r²SCAN+D3(BJ) gives Ge₄Te₃SSe₄ (space group P1) (remark: doubtful: it includes the strain energy of another functional's geometry) an energy of mixing from GeSSe and GeTeSe in the P21/c structure of 5.651 meV/atom.

DFT-HSE06 gives ScAgHfS4 (space group Imma) a theoretical band gap of 1.58 eV.

TPSSh predicts that a Se dopant on an I site (site 3 of 6) in magnesium iodide (MgI₂) (space group P3m1) (1 in 24) has a theoretical widest gap near the Fermi level of 2.924 eV, a theoretical gap between filled and empty levels of 1.070 eV, a net spin moment of the cell of 1 μB and a largest spin moment on one atom of 0.455 μB.

RS-DDH predicts that Pb₃Ti₂SnO₉ (space group Pmm2) (remark: doubtful: the step to a band edge, which was taken from another method's bands, may not hold here) has a theoretical widest gap near the Fermi level of 3.629 eV and a theoretical gap between filled and empty levels of 3.629 eV.

DFT-r2SCAN predicts that the neutral Ni vacancy in Hf₃Ni₄Si₄ (space group Immm) (33-atom cell) has a mean outward shift of the defect site's first shell of neighbours of -0.033 Å and a largest shift of a host atom of 0.076 Å.

DFT-r2SCAN predicts that PtAsN (space group P2₁3) (remark: doubtful: it includes the strain energy of another functional's geometry) has an energy of formation of 0.01 eV/atom.

DFT (LDA) predicts that a (001) film of TiRh (about 8 Å thick, with Au for the outermost Rh) has a net moment of 0.05 μB/atom.

N12 predicts that the neutral Na vacancy (site 2 of 2) in Na₂LaYSe₄ (space group P2/m) (32-atom cell, from the pure elements) (remark: doubtful: it includes the strain energy of another functional's geometry) has a defect formation energy of 3.07 eV.

DFT-HSE06 predicts that an O dopant on a F site in SrAuF₄ (space group I4/mcm) (1 in 16) (remark: doubtful: this method may have relaxed the cell to another structure than the given one) has a density of states within about 0.4 eV of the Fermi level of 0.121 states/eV per atom.

rev-vdW-DF2 gives InGa₃TeSe₂S (space group Pm) a mean electron mass of 0.10 m_e.

WC gives a Bi dopant on a Ge site (site 2 of 3) in Nb₂W₂Ge₃Si₅ (space group Pmm2) (1 in 6) (remark: doubtful: it includes the strain energy of another functional's geometry) a substitution energy of 2.37 eV.

MGGAC gives a C dopant on an O site in Zr₃NbO (space group Pm3̄m) (1 in 8) a density of states within about 0.4 eV of the Fermi level of 0.627 states/eV per atom.

HSE12s predicts that the neutral Hf vacancy (13-fold site) in Hf₆MnSn₂ (space group P6̄2m) (27-atom cell) has a density of states within about 0.4 eV of the Fermi level of 0.617 states/eV per atom.

r²SCAN+rVV10 predicts that a Sb dopant on a Se site in HfPtS₂Se₂ (space group P3̄m1) (1 in 8) has a lattice constant a of 3.659 Å, a lattice constant c of 11.77 Å, a mean distance from the doped site to its 3 nearest neighbours of 2.647 Å and a change in volume per atom of 1.622 %.

BEEF-vdW gives C substituting for O (site 3 of 4) in TaVO5 (space group Pnma) (1 in 20) a net spin moment of the cell of 2 μB.

SG4 gives the neutral Sr vacancy (site 1 of 7) in BaSr₁₅ (space group P4/mmm) (32-atom cell, Sr-rich) (remark: doubtful: it includes the strain energy of another functional's geometry) a defect formation energy of 1.15 eV.

WC gives Ti₃Mn₅In (space group Imm2) a theoretical band gap of 0.00 eV.

SevenNet-0 (machine-learned potential) predicts that Ag₂NiGaF₈ (space group Cmmm) has a lowest optical phonon at the zone centre (negative if imaginary) of 21.54 cm⁻¹.

MS-B86bl predicts that a Cr dopant on a vanadium site in TiV₂Si₆ (space group C222) (1 in 8) (remark: doubtful: it includes the strain energy of another functional's geometry) has a substitution energy of 0.79 eV.

r²SCAN+rVV10 gives a free-standing 2D crystal of MnCoTe₂ (space group P4̄m2) (1 layer) a net moment of 1.35 μB/atom.

HISS predicts that the (010) surface of SrCuMnSe3 (space group P21/m) (7.8 Å film) (remark: doubtful: this k-mesh is coarse for a metal) has a work function of 4.77 eV.

DFT-r2SCAN gives a W dopant on a Ti site in Ti₂AlC MAX phase (space group P6₃/mmc) (1 in 16) a lattice constant a of 3.052 Å, a lattice constant c of 13.65 Å, a mean distance from the doped site to its 3 nearest neighbours of 2.090 Å and a change in volume per atom of -0.740 %.

DFT-HSE06 predicts that a free-standing 2D crystal of germanium monosulfide (GeS) (space group P3m1) (1 layer) has a theoretical smallest direct gap of 3.513 eV. Experimentally, bulk GeS (Pnma) has a smallest direct gap of 1.7 eV (single crystal, 20 K, photoreflectance).

DFT (LDA) predicts that Ta₂MoSi₂C₅ (space group P3m1) (remark: doubtful: it includes the strain energy of another functional's geometry) has an energy of formation of 0.19 eV/atom.

DFT-HSE06 predicts that Cu₄PdO₈ (space group F4̄3m) has a density of states within about 0.4 eV of the Fermi level of 0.227 states/eV per atom, a spin polarisation near the Fermi level of -79.97 % and a largest spin moment on one atom of 1.298 μB.

r²SCAN+rVV10 gives Ti2TaNi2Al5 (space group P4/mbm) a density of states within about 0.4 eV of the Fermi level of 0.587 states/eV per atom.

WC gives FePd₅Cu₆ (space group Immm) a density of states within about 0.4 eV of the Fermi level of 0.644 states/eV per atom, a spin polarisation near the Fermi level of -38.75 % and a largest spin moment on one atom of 3.220 μB.

DFT-PBEsol predicts that the (010) face of MgMnF₄ (space group C2/c) (10.8 Å film) has an ionization energy of 5.55 eV.

HSE12s gives neutral H in an interstitial position in PtZn₃ (space group Pm3̄m) (32-atom cell) a density of states within about 0.4 eV of the Fermi level of 0.213 states/eV per atom.

MACE-MPA-0 (machine-learned potential) predicts that Cs₄Ac₃YTe₈ (space group C2/m) has a transverse speed of sound in a polycrystal of 1.607 km/s and an elastic Debye temperature of 149.3 K.

EAM (force field) predicts that WMo₂Co₂ (space group I4mm) has a volume of 14.2 Å³/atom.

r²SCAN+SOC predicts that Au substituting for Mg in Mg2Ag5Cu (space group Pbam) (1 in 8) (remark: doubtful: it includes the strain energy of another functional's geometry) has a substitution energy of 0.24 eV.